Calculated properties

Formula  Symmetry  Theory  Remark  Result  experiment
Mn2AlSi  No. 139  r2SCAN meta-GGA  -  largest atomic moment 2.99 μB; magnetisation 0.00 T; size of the spin polarisation at Fermi level 0.00 %; lead of parallel spins over the best other order -52 meV per magnetic atom  -
Ni2AlO4  No. 227  r2SCAN meta-GGA  the magnetic order is undecided  largest atomic moment 1.34 μB; magnetisation 0.53 T; size of the spin polarisation at Fermi level 100 %; lead of parallel spins over the best other order 3 meV per magnetic atom  -
V4SiSe4S4  No. 216  r2SCAN meta-GGA  the magnetic order is undecided  largest atomic moment 1.35 μB; magnetisation 0.00 T  -
TmMn6InSn5  No. 187  r2SCAN meta-GGA  4f moments left out  largest atomic moment 3.69 μB; magnetisation 0.00 T; size of the spin polarisation at Fermi level 0.00 %; lead of parallel spins over the best other order -12 meV per magnetic atom  -
Ti2CrRh  Fm-3m  r2SCAN meta-GGA  -  largest atomic moment 1.78 μB; magnetisation 0.17 T; size of the spin polarisation at Fermi level 78 %; lead of parallel spins over the best other order 103 meV per magnetic atom  -
Fe3O2(BO3)  No. 55  r²SCAN+U  -  largest atomic moment 3.97 μB; magnetisation 0.00 T; lead of parallel spins over the best other order -55 meV per magnetic atom  Fe3O2(BO3) (low-temperature charge-ordered ludwigite, doubled c, Pnma): ordered moment 3.3 μB (for Fe, 10 K, neutron powder diffraction)
Co3Ni  No. 221  r²SCAN+rVV10  -  largest atomic moment 1.98 μB; magnetisation 1.72 T; size of the spin polarisation at Fermi level 67 %; lead of parallel spins over the best other order 174 meV per magnetic atom  -
Zr3NbSe8  R-3m  r²SCAN+rVV10  -  largest atomic moment 0.44 μB; magnetisation 0.00 T; size of the spin polarisation at Fermi level 0.00 %; lead of parallel spins over the best other order -6 meV per magnetic atom  -
CoNi5  No. 123  r2SCAN meta-GGA  -  largest atomic moment 2.00 μB; magnetisation 1.01 T; size of the spin polarisation at Fermi level 73 %; lead of parallel spins over the best other order 25 meV per magnetic atom  -
Sc3FeGe3  No. 12  r2SCAN meta-GGA  -  largest atomic moment 2.27 μB; magnetisation 0.00 T; size of the spin polarisation at Fermi level 0.00 %; lead of parallel spins over the best other order -44 meV per magnetic atom  -
CaFeF5  No. 14  r²SCAN+U  -  largest atomic moment 4.03 μB; magnetisation 0.00 T; lead of parallel spins over the best other order -36 meV per magnetic atom  -
Cr4SiSe8  No. 216  r2SCAN meta-GGA  -  largest atomic moment 2.90 μB; magnetisation 0.00 T; lead of parallel spins over the best other order -6.7 meV per magnetic atom  -